Calculated properties

Calculations on B20 AlPt with B3LYP yield a cell volume per atom of 15.0 Å³ per atom. With AM05, we obtain for Ag2Cs2S4Ti (P42/mcm) a cell volume per atom of 27.4 Å³ per atom. When it is measured, the volume is 27.35 Å³/atom (153 K, diffraction). With PET-OMat (a learned potential that was trained on PBE), at its own relaxed structure and not DFT's, we obtain for HgCl (I4/mmm) a cell volume per atom of 31.2 Å³ per atom. Experimentally, HgCl (I4/mmm) has a volume of 27.35 Å³/atom (diffraction). With B3LYP, we obtain for GdRh2Si2 (I4/mmm) a cell volume per atom of 16.9 Å³ per atom. With B3LYP, we obtain for HoAu3 (Pmmn) a cell volume per atom of 20.8 Å³ per atom. When HoAu3 (Pmmn) is measured, the volume is 19.13 Å³/atom (diffraction). Calculations on magnetite (iron(II,III) oxide) (Fd-3m) with PBE0 yield a cell volume per atom of 10.6 Å³ per atom. In the lab, Fe3O4 (Fd-3m) shows a volume of 10.53 Å³/atom (8 K, diffraction). With DFT (r2SCAN), we obtain for ytterbium (Fm-3m) a cell volume per atom of 34.9 Å³ per atom. When Yb (P63/mmc) is measured, the volume is 41.63 Å³/atom (diffraction). With r2SCANh, we obtain for Cd2O7Re2 (Fd-3m) a cell volume per atom of 12.1 Å³ per atom. Measurements on it find a volume of 12.13 Å³/atom (diffraction). Calculations on CsHoZnTe3 (Cmcm) with r2SCAN0 yield a cell volume per atom of 36.4 Å³ per atom. Experimentally, it has a volume of 35.31 Å³/atom (153 K, diffraction). Calculations on α-manganese molybdate with r2SCAN+D4 yield a cell volume per atom of 14.0 Å³ per atom. As measured, it has a volume of 14.23 Å³/atom (diffraction). Calculations on CdI2-type cobalt(II) iodide with DFT-PBEsol yield a cell volume per atom of 26.2 Å³ per atom. With PET-OMat (a learned potential that was trained on PBE), at its own relaxed structure and not DFT's, we obtain for YGa2 (P6/mmm) a cell volume per atom of 21.1 Å³ per atom. Experiment gives it a volume of 21.05 Å³/atom (diffraction). With vdW-DF2, we obtain for Bi3(TeO6)(BO3) (P63) a cell volume per atom of 15.2 Å³ per atom. Measurements on Bi3(TeO6)(BO3) (P63) find a volume of 13.97 Å³/atom (293 K, diffraction). With hybrid DFT (HSE06), we obtain for AlN (F-43m) a cell volume per atom of 10.4 Å³ per atom. Measurements on AlN (P63mc) find a volume of 10.43 Å³/atom (diffraction). Calculations on MnIrSn (F-43m) with r2SCAN0 yield a cell volume per atom of 19.4 Å³ per atom. In the lab, MnIrSn (F-43m) shows a volume of 19.69 Å³/atom (diffraction). Calculations on rutile ZnF2 (P42/mnm) with PET-OMATPES (a learned potential that was trained on r2SCAN), at its own relaxed structure and not DFT's yield a cell volume per atom of 11.6 Å³ per atom. In the lab, it shows a volume of 11.56 Å³/atom (diffraction).